Simulation summary

* chalcopyrite ZnGeP2 in I-42d, on the r2SCAN structure: QSGW theoretical smallest direct gap 2.33 eV; vs measured: smallest direct gap = 2.37 eV (chalcopyrite, 298 K)
* ZnAs in Pbca, on the r2SCAN structure: r²SCAN0 theoretical bandgap energy 1.72 eV; vs measured: band gap = 0.9 eV (diffuse reflectance)
* URu₂Si₂ in I4/mmm: DFT (LDA) (remark: in its own antiferromagnetic order) net spin moment 0.00 Bohr magnetons per atom
* CrOCl in Pmmn: revPBE+D3 average volume per atom 15.7 Å³ per atom
* rock-salt RbI: r²SCANh (remark: of the electrons alone, at long wavelengths) refractive index (RI) 1.61, n_max − n_min 0.000; vs measured: refractive index = 1.6474 (at 589.3 nm)
* CoCO3 in R-3c: B3LYP theoretical smallest direct gap 4.54 eV
* CuSCN in Pbca, on the r2SCAN structure: mTASK theoretical smallest direct gap 3.24 eV; vs measured: CuSCN (rhombohedral beta-CuSCN, R3m): smallest direct gap = 3.84 eV (film, UV-vis absorption)
* Ba2B6O9(OH)4 in P21: vdW-DF3-opt2 average volume per atom 9.8 Å³ per atom; vs measured: volume = 9.86 Å³/atom (296 K, diffraction)
* B2 ScIr in Pm3̄m: LAK net spin moment 0.00 Bohr magnetons per atom
* PdCrO2 in R-3m: MS2 (remark: in its own antiferromagnetic order) net spin moment 0.00 Bohr magnetons per atom
* LuNi2B2C in I4/mmm: BEEF-vdW C33 297 GPa, C44 53.2 GPa, C66 136 GPa; vs measured: C33 = 306.8 GPa (77 K, ultrasonic phase method), C44 = 59.7 GPa (77 K, ultrasonic phase method), C66 = 157.1 GPa (77 K, ultrasonic phase method)
* beta-MnS in F-43m: LAK (remark: in its own antiferromagnetic order) net spin moment 0.00 Bohr magnetons per atom
* tetragonal TbPO₄: DFT-r2SCAN aggregate shear modulus 63.8 GPa, isotropic modulus of elasticity E 168 GPa, polycrystalline Poisson's ratio ν 0.317, C11 282 GPa, C12 31.8 GPa, C13 103 GPa
* FeGe(OH)6 in P1: B3LYP ΔHf -1.26 eV/atom
* Na₂CdGe₂Se₆ in Cc: DFT-r2SCAN average volume per atom 27.9 Å³ per atom; vs measured: volume = 27.11 Å³/atom (296 K, diffraction)
* gray As in R-3m: PBE+D3, Reuss's bound, as under hydrostatic pressure bulk modulus 50 GPa; vs measured: bulk modulus = 41.2 GPa (single crystal, single-crystal X-ray diffraction in helium at room temperature)
* K₂Mg(CO₃)₂ in R3̄m: BEEF-vdW ΔHf -1.93 eV/atom
* Bi₂Hg₃S₂Cl₈ in C2/m: vdW-DF2 average volume per atom 29.8 Å³ per atom; vs measured: volume = 26.40 Å³/atom (293 K, diffraction)
* Y₃Fe₅O₁₂ in Ia3̄d: r²SCAN0 C33 290 GPa, C44 83.3 GPa, C66 83.3 GPa; vs measured: C44 = 76.4 GPa (garnet, single crystal, 298 K, adiabatic)
* CaAlSiN₃ in Cc: OFR2 average volume per atom 11.7 Å³ per atom
* SrBi₂Nb₂O₉ in Cmc2₁, on the r2SCAN structure: LAK theoretical bandgap energy 2.90 eV; vs measured: band gap = 3.43 eV (orthorhombic)
* Fe₂(SeO₃)₃ in P6₃/m: PBE+U (remark: in its own antiferromagnetic order) net spin moment 0.00 Bohr magnetons per atom
* L12 ZrRh₃ in Pm3̄m: AM05 bulk modulus 239 GPa
* BaCuSF in P4/nmm: r²SCAN0 theoretical bandgap energy 3.74 eV; vs measured: band gap = 3.2 eV (P4/nmm, 298 K, bulk, undoped)